First-principles data

Calculations on 2H-tungsten diselenide ((0001) biaxial strain, ε = +1.5%) with r²SCAN+rVV10 (remark: without LO-TO splitting) yield a highest zone-center phonon of 305 cm-1. As measured, unstrained WSe2 (P63/mmc) has a highest zone-centre phonon of 310 cm⁻¹ (resonant Raman scattering).
With DFT (r2SCAN), we obtain for ordered AgTe0.5S0.5 (space group Cmc2_1, #36) (remark: without LO-TO splitting) a highest zone-center phonon of 275 cm-1.
With DFT (PBEsol), we obtain for LaLiTe2 (space group P-3m1, #164) (remark: without LO-TO splitting) a highest zone-center phonon of 282 cm-1.
With hybrid DFT (HSE06), we obtain for HfO3Zn (space group Amm2, #38) (remark: doubtful: two programs disagree under PBEsol; without LO-TO splitting) a highest zone-center phonon of 800 cm-1.
With DFT (r2SCAN), we obtain for CdK2Se4Si (space group I-42m, #121) (remark: without LO-TO splitting) a highest zone-center phonon of 427 cm-1.
Calculations on IrAlCu6 (space group P4/mmm) with DFT (PBEsol) (remark: without LO-TO splitting) yield a highest zone-center phonon of 301 cm-1.
Calculations on Ba3SrGe2Se8 (space group Pm) with DFT (PBEsol) (remark: without LO-TO splitting) yield a highest zone-center phonon of 289 cm-1.
With DFT (PBEsol), we obtain for cesium niobate (space group R3m, #160) (remark: without LO-TO splitting) a highest zone-center phonon of 638 cm-1.
Calculations on platinum digermanide (space group Pnnm, #58) ((001) biaxial strain, ε = -1%) with DFT (PBEsol) (remark: without LO-TO splitting) yield a highest zone-center phonon of 258 cm-1.
Calculations on CTe2 (space group Pa-3) (at 6 GPa) with rVV10 (remark: without LO-TO splitting) yield a highest zone-center phonon of 1035 cm-1.
Calculations on BaSb2O4 (space group R-3m) with HSE06+D3 (remark: without LO-TO splitting) yield a highest zone-center phonon of 782 cm-1.
Calculations on AuO6ScSr2 (space group Fm-3m, #225) (lattice fixed to that of Ba2ScAuO6) with r²SCAN+D3(BJ) (remark: without LO-TO splitting) yield a highest zone-center phonon of 735 cm-1.